DFT (PBEsol) run on Zn3S2Se [P6_3mc, #186] finished: calculated widest gap near the Fermi level = 1.565 eV, calculated gap between filled and empty levels = 1.565 eV
HISS+SOC run on MgHg3Se2Te2 [Cmm2, #35] finished: calculated widest gap near the Fermi level = 0.736 eV, calculated gap between filled and empty levels = 0.736 eV
HSE06 hybrid DFT run on InGa2AlAs4 [I-4, #82], neutral Al_In, cell size N_atoms = 32 finished: calculated widest gap near the Fermi level = 1.496 eV, calculated gap between filled and empty levels = 1.496 eV
DFT (PBEsol) run on Gd2SiO5 [P21/c] finished: calculated widest gap near the Fermi level = 3.175 eV, calculated gap between filled and empty levels = 3.175 eV [expt.: band gap 5.95 eV]
BLYP+U run on PbTi2SnO6 [Amm2, #38], Zr_Ti, 1 in every 8 substituted finished: calculated widest gap near the Fermi level = 1.986 eV, calculated gap between filled and empty levels = 1.986 eV
r2SCAN meta-GGA run on LuSb2O4Cl [P4/mmm, #123], N_O, 1 in every 16 substituted (remark: doubtful: the moment doesn't fit the electron count, so bands are partly filled on this k-mesh) finished: calculated widest gap near the Fermi level = 1.155 eV, calculated gap between filled and empty levels = 0.000 eV
optB88-vdW run on Be2Zn3S3Se2 [R3m, #160], neutral Va_Zn (next to 3 S and 1 Se), cell size N_atoms = 70 (remark: doubtful: the moment doesn't fit the electron count, so bands are partly filled on this k-mesh) finished: calculated widest gap near the Fermi level = 2.152 eV, calculated gap between filled and empty levels = 0.000 eV
TASK run on CaP2O4H4 [C2/c] finished: calculated widest gap near the Fermi level = 7.740 eV, calculated gap between filled and empty levels = 7.740 eV
HSE06 hybrid DFT run on K2BaThS4 [P2/m, #10] finished: calculated widest gap near the Fermi level = 3.218 eV, calculated gap between filled and empty levels = 3.218 eV
EV93 run on Fr2ScAgCl6 [I4/mmm, #139] finished: calculated widest gap near the Fermi level = 3.473 eV, calculated gap between filled and empty levels = 3.473 eV
HLE16 run on NiAs-type BaO, Lu_Ba, 1 in every 18 substituted finished: calculated widest gap near the Fermi level = 3.652 eV, calculated gap between filled and empty levels = 0.000 eV [expt.: undoped BaO (rocksalt, Fm-3m): band gap 4.0 eV]
DFT (PBEsol) run on zinc-blende BePo [F-43m], neutral Po-on-Be antisite, 32-atom cell finished: calculated widest gap near the Fermi level = 1.001 eV, calculated gap between filled and empty levels = 0.000 eV
HISS run on BaH2O7Br2 [C2/c, #15], I_Br, 1 in every 4 substituted finished: calculated widest gap near the Fermi level = 6.668 eV, calculated gap between filled and empty levels = 6.668 eV
HSE06 hybrid DFT run on GeSe2 [I-42d] finished: calculated widest gap near the Fermi level = 2.659 eV, calculated gap between filled and empty levels = 2.659 eV [expt.: GeSe2 (amorphous, glass): optical gap 2.24 eV (approximate)]
RS-DDH run on ZrGeO4 [I4_1/a, #88] finished: calculated widest gap near the Fermi level = 6.277 eV, calculated gap between filled and empty levels = 6.277 eV
HSE06 hybrid DFT run on alpha-B [R-3m], Cr substituting for B (7-fold site), 1 in 48 finished: calculated widest gap near the Fermi level = 1.995 eV, calculated gap between filled and empty levels = 1.995 eV, net spin moment of the cell = 3 μB, largest spin moment on one atom = 2.819 μB [expt.: undoped B (β-rhombohedral, R-3m): band gap 1.56 eV (intrinsic, approximate)]
HSE06+D3(BJ) run on SbSeCl [P21/m], neutral Se-on-Sb antisite, 24-atom cell (remark: doubtful) finished: calculated widest gap near the Fermi level = 0.510 eV
HSE06 hybrid DFT run on CsCrI3 [Pbcn], Se substituting for I (site 1 of 2), 1 in 24 (remark: doubtful) finished: calculated widest gap near the Fermi level = 0.529 eV
HSEsol run on K4NaAt5 [R-3m, #166], Te_At (site 2 of 3), 1 in every 15 substituted finished: calculated widest gap near the Fermi level = 1.879 eV, calculated gap between filled and empty levels = 1.167 eV, net spin moment of the cell = 1 μB, largest spin moment on one atom = 0.558 μB
HSE06 hybrid DFT run on MgCd2Hg2Te5 [Cm, #8], Au_Cd (site 2 of 2), 1 in every 6 substituted finished: calculated widest gap near the Fermi level = 0.912 eV, calculated gap between filled and empty levels = 0.000 eV
rev-vdW-DF2 run on Mg2Cu4Si2S2SbTe5 [P1], far pair finished: calculated widest gap near the Fermi level = 0.737 eV, calculated gap between filled and empty levels = 0.000 eV
DD-r2SCANH run on Sc3In2Al3N8 [P3m1, #156] finished: calculated widest gap near the Fermi level = 2.875 eV, calculated gap between filled and empty levels = 2.875 eV
WC run on AgInGa4Te8 [C2, #5], As_Te (site 1 of 4), As doping level: 12.5% finished: calculated widest gap near the Fermi level = 0.487 eV, calculated gap between filled and empty levels = 0.000 eV
HSE06 hybrid DFT run on YTa3N6 [P21/m], P substituting for N (site 1 of 6), 8.33% P finished: calculated widest gap near the Fermi level = 0.242 eV, calculated gap between filled and empty levels = 0.242 eV
rev-vdW-DF2 run on S [P32] finished: calculated widest gap near the Fermi level = 1.661 eV, calculated gap between filled and empty levels = 1.661 eV [expt.: S (Fddd): band gap 2.6 eV (300 K)]
HSE06 hybrid DFT run on Cd2HgZnTe4 [R3m, #160], Bi_Te (next to 1 Cd and 3 Hg), 1 in every 16 substituted finished: calculated widest gap near the Fermi level = 0.490 eV, calculated gap between filled and empty levels = 0.000 eV
HSE06 hybrid DFT run on spinel CdIn2O4, neutral Ti_i, cell size N_atoms = 28 (remark: doubtful: a label or description may not fit the structure that was computed) finished: calculated widest gap near the Fermi level = 1.134 eV
DFT (PBEsol) run on Al8P7As [Pm], Zn substituting for Al (site 7 of 8), 1 in 32 (remark: doubtful: the cell isn't fully relaxed) finished: calculated widest gap near the Fermi level = 1.265 eV, calculated gap between filled and empty levels = 0.000 eV
HSE06 hybrid DFT run on Cs2KIrF6 [Fm-3m] finished: calculated widest gap near the Fermi level = 4.716 eV, calculated gap between filled and empty levels = 4.716 eV
DD-r2SCANH run on LuF3 [Pm-3m, #221], neutral Va_Lu, cell size N_atoms = 32 (remark: doubtful) finished: calculated widest gap near the Fermi level = 7.713 eV
r2SCAN meta-GGA run on Mg2Zn3S5 [I-4m2, #119], neutral Va_S (site 1 of 3), cell size N_atoms = 50 finished: calculated widest gap near the Fermi level = 2.656 eV, calculated gap between filled and empty levels = 2.656 eV
HISS run on Y2MnSe4 [I4_1/amd, #141] finished: calculated widest gap near the Fermi level = 2.044 eV, calculated gap between filled and empty levels = 2.044 eV, largest spin moment on one atom = 4.621 μB